Calculated properties

CGeSi$_2$ in R3m; PBE; lattice constant a 3.447 Å; lattice constant c 17.91 Å; density 3.807 g/cm³; mean distance to the nearest neighbour 2.044 Å; shortest distance from C to its first shell of neighbours 1.913 Å; longest distance from C to its first shell of neighbours 2.061 Å
Sm6CoNiSn in Immm; PBE; lattice constant a 9.406 Å; lattice constant b 9.929 Å; lattice constant c 10.39 Å
Fe6SmAs3P in P-6m2; PBE; lattice constant a 6.774 Å; lattice constant c 3.676 Å
Mn$_4$NiO$_5$ in Amm2; PBE+U; lattice constant a 22.04 Å; lattice constant b 3.780 Å; lattice constant c 6.210 Å
CrO$_8$RuSr$_4$ in Cmmm; PBE+U; lattice constant a 5.529 Å; lattice constant b 12.73 Å; lattice constant c 5.529 Å
MgO$_6$Zn$_5$ in Cm; PBE; lattice constant a 11.99 Å; lattice constant b 3.294 Å; lattice constant c 7.761 Å; density 5.004 g/cm³; mean distance to the nearest neighbour 1.996 Å; β of the conventional cell 104.6 °
Ni$_8$Ta$_9$Ti$_{13}$ in R3m; PBE; lattice constant a 8.746 Å; lattice constant c 21.75 Å
NbS$_2$Se$_2$W in Pm; PBE+D3(BJ); lattice constant a 5.675 Å; lattice constant b 3.280 Å; lattice constant c 12.41 Å; density 7.174 g/cm³; mean distance to the nearest neighbour 2.474 Å; β of the conventional cell 90.00 °
As$_2$IrMg in R3m; PBE; lattice constant a 4.065 Å; lattice constant c 20.09 Å; density 6.350 g/cm³; mean distance to the nearest neighbour 2.425 Å
Ga$_4$SeTe$_3$ in P3m1; r2SCAN+D3(BJ); lattice constant a 3.998 Å; lattice constant c 16.74 Å; density 5.306 g/cm³; mean distance to the nearest neighbour 2.521 Å
MoO$_6$W in P2$_1$, -2.25% uniaxial strain parallel to [010]; PBEsol; lattice constant a 3.914 Å; lattice constant b 7.315 Å; lattice constant c 7.574 Å; density 5.755 g/cm³; mean distance to the nearest neighbour 1.771 Å; shortest distance from W to its first shell of neighbours 1.764 Å
NbO$_5$Ta in Cmcm, at 2 GPa; PBE; lattice constant a 7.424 Å; lattice constant b 9.514 Å; lattice constant c 7.454 Å; density 4.465 g/cm³; mean distance to the nearest neighbour 1.907 Å; shortest distance from Ta to its first shell of neighbours 1.879 Å
fcc Al; PBE; lattice constant a 4.042 Å; density 2.713 g/cm³; mean distance to the nearest neighbour 2.858 Å [experimental value: a = 4.02 Å (fcc), density = 2.699 g/cm³ (298 K, hard drawn)]
In$_6$Sn in C2/m; PBEsol; lattice constant a 22.48 Å; lattice constant b 4.962 Å; lattice constant c 3.243 Å; density 7.438 g/cm³; mean distance to the nearest neighbour 3.197 Å; β of the conventional cell 94.52 °
B$_3$CTi$_4$ in Pm, +0.8% (001) biaxial strain; PBE; lattice constant a 4.574 Å; lattice constant b 3.008 Å; lattice constant c 6.042 Å; density 4.712 g/cm³; mean distance to the nearest neighbour 2.052 Å; shortest distance from B to its first shell of neighbours 1.768 Å
PbCdSe2 in P3m1; PBE; lattice constant a 4.428 Å; lattice constant c 8.190 Å; density 5.702 g/cm³; mean distance to the nearest neighbour 2.759 Å
Pb2HfSnO6 in P4/m, -0.75% biaxial strain in the (001) plane; PBEsol; lattice constant a 5.674 Å; lattice constant c 4.184 Å; density 9.957 g/cm³; mean distance to the nearest neighbour 2.168 Å; shortest distance from O to its first shell of neighbours 2.035 Å; longest distance from O to its first shell of neighbours 2.092 Å
GeO$_6$Si$_2$ in C2; PBE; lattice constant a 8.808 Å; lattice constant b 5.005 Å; lattice constant c 5.576 Å; density 3.038 g/cm³; mean distance to the nearest neighbour 1.645 Å; β of the conventional cell 90.68 °
tetragonal zircon BiO$_4$V, +2.4% (001) biaxial strain; PBE; lattice constant a 7.571 Å; lattice constant c 6.388 Å; density 5.875 g/cm³; mean distance to the nearest neighbour 1.860 Å; shortest distance from Bi to its first shell of neighbours 2.491 Å; longest distance from Bi to its first shell of neighbours 2.495 Å [experimental value: unstrained BiO4V (dreyerite, I41/amd): density = 6.25 g/cm³ (X-ray); unstrained BiO4V (dreyerite, zircon type, I41/amd): a = 7.303, c = 6.458 Å]
HfN$_4$TiZr$_2$ in Pmm2; r²SCAN; lattice constant a 3.175 Å; lattice constant b 4.502 Å; lattice constant c 6.358 Å; density 8.495 g/cm³; mean distance to the nearest neighbour 2.213 Å; shortest distance from Ti to its first shell of neighbours 2.183 Å
PtTe in R$\bar{3}$m; PBE+D3(BJ); lattice constant a 3.958 Å; lattice constant c 19.61 Å; density 12.08 g/cm³; mean distance to the nearest neighbour 2.600 Å; shortest distance from Pt to another atom 2.600 Å [experimental value: a = 3.961, c = 19.815 Å (ZrCl-type rhombohedral, 200 K, hexagonal setting, single crystal x-ray diffraction)]
ClGa$_2$N in P$\bar{6}$m2, at 8 GPa; rev-vdW-DF2; lattice constant a 3.178 Å; lattice constant c 15.23 Å; density 4.710 g/cm³; mean distance to the nearest neighbour 2.199 Å; shortest distance from Cl to its first shell of neighbours 2.560 Å; longest distance from Cl to its first shell of neighbours 2.560 Å
CsHgSbSe$_3$ in Cmc2$_1$, -2% (100) biaxial strain; LDA; lattice constant a 4.275 Å; lattice constant b 14.94 Å; lattice constant c 10.88 Å; density 6.617 g/cm³; mean distance to the nearest neighbour 2.780 Å; shortest distance from Cs to its first shell of neighbours 3.472 Å
AlB$_2$GaN$_4$ in P3m1, at 4 GPa; rev-vdW-DF2; lattice constant a 2.786 Å; lattice constant c 9.469 Å; density 4.549 g/cm³; mean distance to the nearest neighbour 1.722 Å; shortest distance from N to its first shell of neighbours 1.523 Å; longest distance from N to its first shell of neighbours 1.876 Å
Sc5InN6 in Cmmm; PBE; lattice constant a 4.551 Å; lattice constant b 13.67 Å; lattice constant c 4.551 Å; density 4.968 g/cm³; mean distance to the nearest neighbour 2.244 Å; shortest distance from In to its first shell of neighbours 2.275 Å
EuSiZn in Immm, +1.6% (100) biaxial strain; PBEsol; lattice constant a 4.147 Å; lattice constant b 7.403 Å; lattice constant c 8.232 Å; density 6.450 g/cm³; mean distance to the nearest neighbour 2.660 Å; shortest distance from Eu to its first shell of neighbours 3.168 Å
F$_2$Ge in P2$_1$2$_1$2$_1$, +3% uniaxial strain parallel to [001]; rev-vdW-DF2; lattice constant a 4.551 Å; lattice constant b 5.151 Å; lattice constant c 8.195 Å; density 3.825 g/cm³; mean distance to the nearest neighbour 1.904 Å; shortest distance from F to its first shell of neighbours 1.895 Å [experimental value: F2Ge (P212121): a = 4.682, b = 5.158, c = 8.312 Å (diffraction, on the paper's own axes); unstrained F2Ge (orthorhombic, P212121): density = 3.64 g/cm³ (298 K)]
Co$_6$FeMn in P4/mmm; LDA; lattice constant a 3.391 Å; lattice constant c 6.788 Å; density 9.881 g/cm³; mean distance to the nearest neighbour 2.388 Å; shortest distance from Fe to its first shell of neighbours 2.398 Å; longest distance from Fe to its first shell of neighbours 2.413 Å
Mg$_3$O$_7$Zn$_4$ in R3m, -1% (11$\bar{2}$0) biaxial strain; PBE; lattice constant a 3.251 Å; lattice constant c 55.37 Å; density 4.349 g/cm³; mean distance to the nearest neighbour 1.988 Å; shortest distance from Zn to its first shell of neighbours 1.993 Å; longest distance from Zn to its first shell of neighbours 2.002 Å
BeCd$_4$Se$_2$Te$_3$ in Cm, +1% uniaxial strain parallel to [001]; r²SCAN; lattice constant a 22.68 Å; lattice constant b 4.352 Å; lattice constant c 6.295 Å; density 5.556 g/cm³; mean distance to the nearest neighbour 2.575 Å; shortest distance from Cd to its first shell of neighbours 2.665 Å
Ge$_2$SiSn in P3m1, -1.5% (0001) biaxial strain; PBEsol; lattice constant a 4.039 Å; lattice constant c 20.52 Å; density 5.018 g/cm³; mean distance to the nearest neighbour 2.462 Å; shortest distance from Sn to its first shell of neighbours 2.555 Å; longest distance from Sn to its first shell of neighbours 2.648 Å
forsterite (Mg$_2$O$_4$Si) in Pnma, -0.8% uniaxial strain parallel to [100]; r²SCAN; lattice constant a 10.08 Å; lattice constant b 5.974 Å; lattice constant c 4.753 Å; density 3.265 g/cm³; mean distance to the nearest neighbour 1.753 Å; shortest distance from Si to its first shell of neighbours 1.617 Å [experimental value: Mg2O4Si (Pnma): a = 10.194 Å (single crystal, 296 K, back-reflection Weissenberg X-ray, on the paper's own axes); unstrained Mg2O4Si (orthorhombic, Pnma): density = 3.21 g/cm³ (298 K)]